At the PBEsol level, an ultrathin sheet of CdSnS3 shows a density of states within about 0.2 eV of the Fermi energy of 0.321 states/eV per atom. At the SevenNet-l3i5 (machine-learned potential) level, ScYSi2O7 (space group C2) shows a formation energy from the elements of -3.2 eV/atom. According to PBEsol, monoclinic Na3Li3CdBr8 (space group C2/m) has a shortest Li nearest-neighbour distance of 2.750 angstrom and a longest Li bond length in the first coordination shell of 2.852 angstrom. At the PET-OMat-S (machine-learned potential) level, rhombohedral Cr2AlNbSe6 (space group R3) shows a compression modulus of 56 GPa. At the LDA level, tetragonal zirconium trialuminide (space group I4/mmm) (with the lattice vectors of TiAl3) (remark: without LO-TO splitting) shows a maximum zone-center phonon frequency (no LO-TO splitting) of 391 cm-1. At the GLLB-SC level, hexagonal boron nitride (space group P-6m2) (P = 0.5 GPa) shows a calculated direct gap Eg,dir of 7.517 eV. When BN (hexagonal (layered), P63/mmc) is measured, the smallest direct gap is 6.42 eV (film, 300 K, photocurrent excitation spectroscopy). According to optB88-vdW, orthorhombic Sc3V3Bi2 (space group Amm2) (remark: doubtful) has a calculated band gap of 0.0 eV. At the r2SCANh level, Sr2BN2Br (space group R-3m) (-3% biaxial strain in the (0001) plane) shows a calculated band gap of 3.8 eV.